Calculated properties

Crystal  Symmetry  Case  experimental value  Functional  Remark  Result
LaScWO$_{6}$  P312, no. 149  -  -  DFT-r2SCAN  -  formation energy from the elements -3.26 eV/atom
Co$_{6}$PtGe$_{4}$  P3m1, no. 156  -  -  TASK  -  electronic density of states near the Fermi level (within about 0.4 eV) 0.806 states/eV per atom; spin polarization near the Fermi level -55.56 %; largest local magnetic moment (spin contribution) 1.994 μ_B
ZrTiNi$_{2}$Si$_{2}$  R3m, no. 160  -  -  DFT-r2SCAN  -  hole conductivity effective mass (directional harmonic mean) 0.878 m_e; VRH shear modulus G 95.35 GPa; Young's modulus (Voigt–Reuss–Hill average) 239.1 GPa; C$_{11}$ 292.6 GPa; C$_{12}$ 95.16 GPa
Ba$_{2}$SrCaSe$_{3}$S  C2/m, no. 12  C2/m order with 50% unlike pairs  -  DFT-r2SCAN  -  volume per atom 31.7 Å³ per atom
Fe10Si  C2/m  spins alternating (010) planes  -  mBEEF  doubtful: it includes the strain energy of another functional's geometry  energy difference E − E(FM start) 270.2 meV per Fe atom
InGa$_{6}$As$_{5}$P$_{2}$  Imm2, no. 44  -  -  PET-MAD-S 1.6 (machine-learned potential)  -  Debye temperature from elastic constants 329.0 K
Li$_{2}$InICl$_{2}$  I$\bar{4}$2m, no. 121  -  -  DFT (LDA)  -  volume per atom 24.7 Å³ per atom
HoGa$_{2}$ (holmium digallide)  Fd$\bar{3}$m, no. 227  on the lattice of HoAl2  -  DFT-r2SCAN  -  calculated bandgap energy 0.00 eV
Ti3Fe4Ga  P4/mmm  +3% biaxial strain in the (001) plane  -  DFT-PBEsol  -  R at 589 nm 59.08 %; 589 nm refractive index 4.573; Im(ñ) at 589 nm 3.693; 193 nm refractive index 1.165; Im(ñ) at 193 nm 2.188
Cu$_{4}$Zr$_{2}$Te$_{5}$S  Cm, no. 8  +4.5% biaxial strain in the (001) plane  -  DFT-HSE06  -  calculated bandgap energy 0.88 eV
CoRu$_{7}$  Fm$\bar{3}$m, no. 225  -  -  SevenNet-0 (machine-learned potential)  -  lowest Γ-point phonon frequency excluding acoustic modes (imaginary reported as negative) -98.42 1/cm
Fe$_{3}$CoPt$_{2}$  P2/m, no. 10  -3.6% biaxial strain in the (010) plane  -  DFT-PBEsol  -  distance from platinum to the furthest atom in its first coordination sphere 2.935 angstrom; strain perpendicular to the (010) plane 4.156 %
tetragonal strontium titanate  -  at 3 GPa  SrTiO3 (I4/mcm) at ambient pressure: a = 5.511, c = 7.796 Å (diffraction); SrTiO3 (Pm-3m) at ambient pressure: density = 5.04 g/cm³  DFT-r2SCAN  -  lattice parameter a 5.497 angstrom; c-axis lattice parameter 7.804 angstrom; density ρ 5.168 g/cm^3; average nearest-neighbor distance 2.090 angstrom; average Ti-site bond length (6 nearest neighbors) 1.950 angstrom
ordered ZnSe0.1S0.1Te0.8  C222  -  -  PET-OMat-S (machine-learned potential)  -  K$_{0}$ 45 GPa
KSrBi  P4/nmm, no. 129  -  -  LAK  -  threshold energy for strong absorption (10 per micrometer) 1.815 eV; R at 589 nm 33.22 %; 589 nm refractive index 3.526; Im(ñ) at 589 nm 0.797; 193 nm refractive index 0.823; Im(ñ) at 193 nm 1.306
La2FeCoO6  R-3  -1.5% uniaxial strain along [0001]  -  PET-OMat-S+D3(BJ) (machine-learned potential)  -  E$_{strain}$ 1.924 meV per atom; longitudinal stress in uniaxial tension (+) or compression (−) -3.607 GPa